Simulation summary

## bismuth scandate (BiScO3) (Pnma)
r²SCAN results
mean atomic volume: 13.1 Å³ per atom
experimental value: BiScO3 (C2): volume 13.73 Å³/atom (diffraction)

## Cs8 O35 Si6 Te1 Ti6 Zr4 (P1)
r²SCAN results
mean atomic volume: 17.4 Å³ per atom

## F4 O4 Sn3 (P-1)
r2SCAN+rVV10 results
mean atomic volume: 12.6 Å³ per atom

## CsY10O10 (I4/mmm)
r2SCAN+rVV10 results
mean atomic volume: 23.6 Å³ per atom

## CuZn2AlSe4 (I-42m)
HSE results
mean atomic volume: 22.6 Å³ per atom

## As3 In1 O9 (Pna2_1)
r²SCAN results
mean atomic volume: 16.7 Å³ per atom

## Cu4 Na2 Sc3 Sn4 (R-3m)
r2SCAN+rVV10 results
mean atomic volume: 20.3 Å³ per atom

## Cu1 Nb5 Sn4 (P4/mmm)
r2SCAN+rVV10 results
mean atomic volume: 19.6 Å³ per atom

## N16 O9 W1 Zr15 (R3)
r²SCAN results
mean atomic volume: 12.7 Å³ per atom

## Cu8 Sn1 (I4/mmm)
r²SCAN results
mean atomic volume: 12.6 Å³ per atom

## As1 In1 Te1 Zn1 (Cc)
r2SCAN+rVV10 results
mean atomic volume: 28.1 Å³ per atom

## Nb (Pm-3n)
r²SCAN results
mean atomic volume: 18.5 Å³ per atom
experimental value: Nb (Im-3m): volume 17.98 Å³/atom (diffraction)

## As3 Be4 Ga4 Sb1 Te4 (P222_1)
r2SCAN+rVV10 results
mean atomic volume: 23.2 Å³ per atom

## Cu1 Li1 Se4 Y2 (Pmn2_1)
r²SCAN results
mean atomic volume: 24.1 Å³ per atom

## Mo2GeB2 (I-4m2)
r²SCAN results
mean atomic volume: 11.2 Å³ per atom

## Ba3 Fe2 O9 Te1 (P6_3/mmc)
GGA-PBEsol results
mean atomic volume: 13.3 Å³ per atom

## Te2Se (P63mc)
r2SCAN+rVV10 results
mean atomic volume: 30.6 Å³ per atom

## Co3 H2 O6 (Pnma)
r2SCAN+U results
mean atomic volume: 7.7 Å³ per atom

## Pt2CuAg (R-3m)
r²SCAN results
mean atomic volume: 14.8 Å³ per atom

## Ir2BeSi (P4/mmm)
GGA-PBEsol results
mean atomic volume: 11.8 Å³ per atom

## MgSnF6 (R-3)
r²SCAN results
mean atomic volume: 13.4 Å³ per atom

## Ba4 Bi3 Sb1 Sr4 Te2 (C2)
r2SCAN+rVV10 results
mean atomic volume: 38.9 Å³ per atom

## In2 P1 Pd3 (Cmcm)
r²SCAN results
mean atomic volume: 17.9 Å³ per atom

## Pd8AlGe2 (Immm)
r²SCAN results
mean atomic volume: 15.0 Å³ per atom